Simulation summary

compound  space group  system  method  result  lab value
tetragonal SnGe$_9$  I$\bar{4}$  (310) facet  r2SCAN+rVV10  surface energy 1.21 J/m²  -
Ac2C2N  C2/m  -  r2SCAN+rVV10  volume 19.9 Å³ per atom  -
monoclinic VP$_2$O$_7$  P2$_1$/c  -  r2SCAN+U  volume 14.7 Å³ per atom  VP2O7 (P21): volume = 12.38 Å³/atom (diffraction)
orthorhombic Ti$_3$Al$_5$  Pmmm  -  DFT (r2SCAN)  energy of formation -0.45 eV per atom  -
Nd2SmTaN4  C2/c  -  DFT-PBEsol  shear modulus 113 GPa; Young's modulus 281 GPa  -
tetragonal TbNiIrAs$_2$  P4/nmm  -  DFT (r2SCAN)  volume 16.6 Å³ per atom  -
6H-Ba$_4$Ta$_2$O$_9$  P6$_3$/m  -  G0W0 with spin-orbit coupling  theoretical band gap 6.09 eV  -
trigonal Ba2 H2 Lu1 O4 Sc1  #152  -  DFT (r2SCAN)  theoretical band gap 3.86 eV  -